Calculated properties

Q: What does PBEsol give for WSeTe [R3m] (remark: doubtful: it includes the strain energy of another functional's geometry)?
A: The ΔHf is -0.22 eV/atom.

Task: estimate the EAM (force field) result for tetragonal Al5CuW2 [#123] (-0.8% equibiaxial strain in (110)).
Answer: volume 16.0 A^3/atom

Experimentally, GaAs (F-43m) has a bulk modulus of 76 GPa (polycrystal, 298 K).
Q: What does GFN1-xTB (tight binding) give for WZ GaAs?
A: The bulk modulus B0 is 56 GPa.

In the lab, unstrained Fe4LaP12 (Im-3) shows a volume of 14.13 Å³/atom (diffraction).
Q: What does MS2 give for filled skutterudite Fe4LaP12 (+1% equibiaxial strain in (001))?
A: The volume is 14.1 A^3/atom.

In the lab, Na (Im-3m) at ambient pressure shows a plasma energy of 5.7 eV (by fitting optical data).
Q: What does PBE give for cubic Na [#229] (at 4 GPa)?
A: The DOS within ~0.2 eV of EF is 0.390 states/eV per atom, the average electron speed at the Fermi level is 11.49 10⁵ m/s, the ħω_p (directional average) is 6.840 eV and the orientationally averaged ρλ figure of merit is 11.68 10⁻¹⁶ Ω m².

When PtHfSi (Pnma) is measured, a = 6.549, b = 3.883, c = 7.506 Å (powder XRD, on the paper's own axes).
Q: What does PBEsol give for orthorhombic PtHfSi [#62]?
A: The a-axis lattice constant is 6.525 angstrom, the lattice parameter b is 3.865 angstrom, the c-axis lattice parameter is 7.494 angstrom, the density is 14.12 g/cm^3, the average distance from each atom to its closest neighbor is 2.547 angstrom and the distance from hafnium to the closest atom in its first coordination shell is 2.719 angstrom.

Q: What does WC give for a sheet of FeTe (at the lattice parameters of FeSe)?
A: The maximum atom-resolved spin moment is 1.890 Bohr magnetons.

Q: What does PBEsol give for trigonal Mg2STe [#156]?
A: The bulk modulus B0 is 44 GPa.

Task: estimate the PBE result for monoclinic Ag2BrI [#12].
Answer: a-axis lattice constant 14.10 angstrom, lattice parameter b 4.278 angstrom, c-axis lattice parameter 11.92 angstrom, density 6.457 g/cm^3, average distance from each atom to its closest neighbor 2.896 angstrom and ∠(a, c) of the conventional cell 114.9 °

Q: What does PET-OMat-S (machine-learned potential) give for trigonal B3Al3N5P [#156]?
A: The elastic tensor component C44 is 78.44 GPa.

Q: What does r²SCAN give for orthorhombic Sn3AlV12 [#47] (at 20 GPa)?
A: The volume is 13.4 A^3/atom.

Task: estimate the WC result for cubic HgMoTa2 [#225] (remark: doubtful).
Answer: DOS at EF 0.262 states/eV per atom and average electron speed at the Fermi level 2.410 10⁵ m/s

Q: What does rigid-ion Morse (force field) give for orthorhombic Ti3SrBa2O9 [#25] (remark: doubtful)?
A: The bulk modulus B0 is 164 GPa.

Q: What does PBE give for rhombohedral Al3CrO6 [#146] (at 3 GPa)?
A: The net magnetization is 0.30 μ_B/atom.

Task: estimate the PBEsol result for monoclinic Rh6ScC2S2 [#6] (+2% equibiaxial strain in (100)).
Answer: a-axis lattice constant 6.516 angstrom, lattice parameter b 3.307 angstrom, c-axis lattice parameter 7.234 angstrom, density 8.620 g/cm^3, average distance from each atom to its closest neighbor 2.087 angstrom and distance from scandium to the closest atom in its first coordination shell 2.420 angstrom

Q: What does PBEsol give for Sc2In2GaN5 [R3m] (+1% uniaxial strain along [0001])?
A: The volume is 11.4 A^3/atom.